Task: estimate the rev-vdW-DF2 result for 2H-MoTe2 in P63/mmc (under +1% of biaxial strain in the (0001) plane).
Answer: a-axis length 3.570 Å and cell length c 13.99 Å
When unstrained MoTe2 (2H, P63/mmc) is measured, a = 3.53, c = 13.96 Å.

Task: estimate the HSE06 result for the (11-20) BeCdHgSe<sub>3</sub> surface in P3m1, No. 156 (4.1 Å film).
Answer: E<sub>vac</sub> − E<sub>VBM</sub> 6.50 eV

Task: estimate the PBEsol result for a substitutional P impurity at the S site in ordered NiSe<sub>0.5</sub>S<sub>0.5</sub> in P3m1, No. 156 (1 in 9).
Answer: a-axis length 3.522 Å, cell length c 5.114 Å, mean distance between the dopant and its 6 nearest neighbours 2.313 Å and volume change per atom -0.123 %

Q: What does PBEsol give for N substituting for O (2-fold site) in TiO2 in Pnma (1 in 16) (remark: doubtful)?
A: The total spin moment per cell is 1 Bohr magnetons.

Task: estimate the PBEsol result for the (110) titanium disulfide surface in I-42d, No. 122 (5.7 Å film) (remark: doubtful: the cells may differ in a second way, such as a distortion that only some of them made, so their differences needn't come from the stated change).
Answer: E<sub>vac</sub> − E<sub>CBM</sub> 5.52 eV

Q: What does LDA give for a 2D form of alpha-germanium selenide in Pnma, No. 62 (4 layers)?
A: The E<sub>vac</sub> − E<sub>VBM</sub> is 4.78 eV.
Experimentally, GeSe (orthorhombic (GeS-type, Pnma)) has an ionisation energy of 5.47 eV (photoemission).

Task: estimate the PBEsol result for the (001) TiGe<sub>2</sub>O<sub>6</sub> surface in C2, No. 5 (11.6 Å film).
Answer: average distance from each atom to its closest neighbor 1.744 Å, slab thickness between the outermost nuclei 9.323 Å and minimum interatomic distance 1.720 Å

Task: estimate the PBEsol result for Ga2AlN3 in P3m1.
Answer: a-axis length 3.154 Å, cell length c 7.725 Å, mass per unit volume 5.200 g/cm3, average distance from each atom to its closest neighbor 1.919 Å and minimum interatomic distance 1.889 Å